Calculated properties

Q: What does DD-r²SCANH give for zinc-blende MgS?
A: The calculated E$_{gap}$ is 5.69 eV.

Task: estimate the hybrid DFT (HSE06) result for La$_2$Fe$_2$Se$_5$ (Cmc2$_1$, orthorhombic).
Answer: calculated E$_{gap}$ 1.30 eV

Q: What does DFT (r2SCAN) give for Ca$_2$TiO$_4$ (Pbam, orthorhombic)?
A: The calculated E$_{gap}$ is 3.10 eV.

Q: What does hybrid DFT (HSE06) give for LuBiS$_3$ (R3c, rhombohedral)?
A: The calculated E$_{gap}$ is 2.61 eV.

Task: estimate the DFT (r2SCAN) result for Zn$_2$GaO$_2$N (Cmc2$_1$, orthorhombic).
Answer: calculated E$_{gap}$ 1.43 eV

Task: estimate the r²SCAN+rVV10 result for RbAu4Sb4 (P42/nmc).
Answer: calculated E$_{gap}$ 0.00 eV

Q: What does HSEsol give for BaGa$_2$SiSe$_6$ (P1, triclinic)?
A: The calculated E$_{gap}$ is 2.95 eV.
When BaGa2SiSe6 (alloy, R3) is measured, the band gap is 2.88 eV.

Task: estimate the hybrid DFT (HSE06) result for RbGe3As3 (Pnma).
Answer: calculated E$_{gap}$ 1.23 eV

Task: estimate the r²SCAN+U result for ZrVO$_4$ (C2/c, monoclinic).
Answer: calculated E$_{gap}$ 1.05 eV

Task: estimate the hybrid DFT (HSE06) result for K$_2$VTe$_3$O$_{12}$ (R-3m, rhombohedral).
Answer: calculated E$_{gap}$ 2.42 eV

Q: What does DD-RSH-CAM with spin-orbit coupling give for chalcopyrite LiInTe2 (I-42d)?
A: The calculated E$_{gap}$ is 2.48 eV.
As measured, it has a band gap of 1.46 eV (chalcopyrite).

Task: estimate the hybrid DFT (HSE06) result for Si2ON2 (Cmc21).
Answer: calculated E$_{gap}$ 6.61 eV

Q: What does hybrid DFT (HSE06) give for SbCl$_2$F (P2$_1$/c, monoclinic)?
A: The calculated E$_{gap}$ is 4.67 eV.

Task: estimate the hybrid DFT (HSE06) result for Na$_3$NiO$_3$ (P-1, triclinic).
Answer: calculated E$_{gap}$ 3.16 eV

Q: What does hybrid DFT (HSE06) give for SrSn$_3$Te$_4$ (Pm, monoclinic)?
A: The calculated E$_{gap}$ is 0.57 eV.

Task: estimate the hybrid DFT (HSE06) result for MnPd5S (P4/mmm).
Answer: calculated E$_{gap}$ 0.00 eV

Q: What does hybrid DFT (HSE06) give for α-NbO$_2$ (I4$_1$/a, tetragonal)?
A: The calculated E$_{gap}$ is 1.46 eV.
Measurements on NbO2 (I41/a) find a band gap of 0.88 eV.

Q: What does TASK give for Mg2HgS3 (Fdd2)?
A: The calculated E$_{gap}$ is 3.04 eV.

Task: estimate the hybrid DFT (HSE06) result for skippenite (Bi$_2$TeSe$_2$) (R-3m, rhombohedral).
Answer: calculated E$_{gap}$ 1.19 eV
In experiments on Bi2TeSe2 (alloy, R-3m), the band gap is 0.25 eV (ARPES at 10-80 K).

Task: estimate the hybrid DFT (HSE06) result for Sb$_8$S$_3$ (P2$_1$/m, monoclinic).
Answer: calculated E$_{gap}$ 0.00 eV

Q: What does DFT (r2SCAN) give for HfTi2P (Cmcm)?
A: The calculated E$_{gap}$ is 0.00 eV.

Q: What does hybrid DFT (HSE06) give for CsNa$_2$P (Pmmn, orthorhombic)?
A: The calculated E$_{gap}$ is 1.00 eV.

Q: What does hybrid DFT (HSE06) give for Aurivillius-phase BaBi$_2$Nb$_2$O$_9$?
A: The calculated E$_{gap}$ is 2.84 eV.
Experimentally, it has a band gap of 3.3 eV (powder, UV-visible absorption edge).

Task: estimate the hybrid DFT (HSE06) result for AgCu$_2$SbS$_4$ (I-42m, tetragonal).
Answer: calculated E$_{gap}$ 0.70 eV